DFT results

1. yttrium scandium gallium nitride (Y₂Sc₃GaN₆) (C2/m, #12): PBE directional harmonic mean hole mass ⟨1/m_h*⟩⁻¹ 0.423 m0, G_VRH 97.25 GPa, Young's modulus E in the Hill approximation 246.5 GPa
2. tantalum titanium vanadium silicide (TaTi₂VSi₄) (Pmm2, #25), at 8 GPa: LDA DOS within ~0.2 eV of E_F 0.575 states/eV per atom
3. sodium gold fluoride (NaAuF₄) (I4/mcm, #140): PW91 calculated bandgap 2.1 eV
4. ordered Sn₀.₂₅Si₀.₂₅Ge₀.₅ (P4̄m2, #115): PBE G_VRH 39.01 GPa, Young's modulus E in the Hill approximation 94.91 GPa, elastic stiffness c11 111.5 GPa, elastic stiffness c12 20.95 GPa, elastic stiffness c13 35.37 GPa, elastic stiffness c33 95.76 GPa
5. hafnium vanadium carbide (Hf₂VC₃) (P3̄m1, #164): SevenNet-l3i5 (machine-learned potential) cell volume per atom 11 Å³/atom
6. 15R-SiC: LDA cell volume per atom 10 Å³/atom [expt.: SiC (P3m1): volume 10.34 Å³/atom (diffraction)]
7. Al₄C₂Ge (R3m, #160): PET-MAD-S 1.6 (machine-learned potential) cell volume per atom 14 Å³/atom
8. Mg3Cu3As4 (P-43m): AM05 cell volume per atom 20 Å³/atom
9. tungsten oxide (WO₃) (Pm3̄m, #221), under biaxial strain of -2% in the (110) plane: PBEsol strain-induced change in total energy 16.28 meV per atom, average in-plane normal stress (+ tensile, − compressive) -9.765 GPa
10. ordered Hf₀.₅Zr₀.₅N (P4/mmm, #123): PBEsol lattice constant a 3.199 Å, cell length c 4.520 Å, calculated density 10.69 g cm⁻³, mean nearest-neighbor separation 2.260 Å, min. N–1NN distance 2.260 Å, longest N–neighbour distance in the first coordination sphere 2.262 Å
11. Cu3Cd (Pmmm): MACE-MPA-0 (machine-learned potential) (remark: doubtful) formation energy per atom 0.1 eV atom⁻¹
12. α-PbF2 (Pnma), +2.4% biaxial strain in the (001) plane: vdW-DF-cx electron effective mass m* 0.87 m0
13. MgSiSb2 (P3m1): PBEsol (remark: without LO-TO splitting) highest Γ-point phonon frequency 352 cm⁻¹
14. Sc2InAl2N5 (R-3m), -2.4% biaxial strain in the (11-20) plane: PBE cell length c 37.19 Å, calculated density 5.336 g cm⁻³, mean nearest-neighbor separation 2.108 Å, min. Sc–1NN distance 2.183 Å, longest Sc–neighbour distance in the first coordination sphere 2.212 Å, strain perpendicular to the (112̄0) plane 1.339 %
15. vacancy-ordered double perovskite Cs₂SnCl₆, under uniaxial strain of +2.4% in the [001] direction, other dimensions fixed: PBEsol strain-induced change in total energy 0.620 meV per atom, uniaxial stress (tension positive) 0.386 GPa
16. CsCl-type NiAl: EAM (force field) cell volume per atom 11 Å³/atom [expt.: volume 11.96 Å³/atom (diffraction)]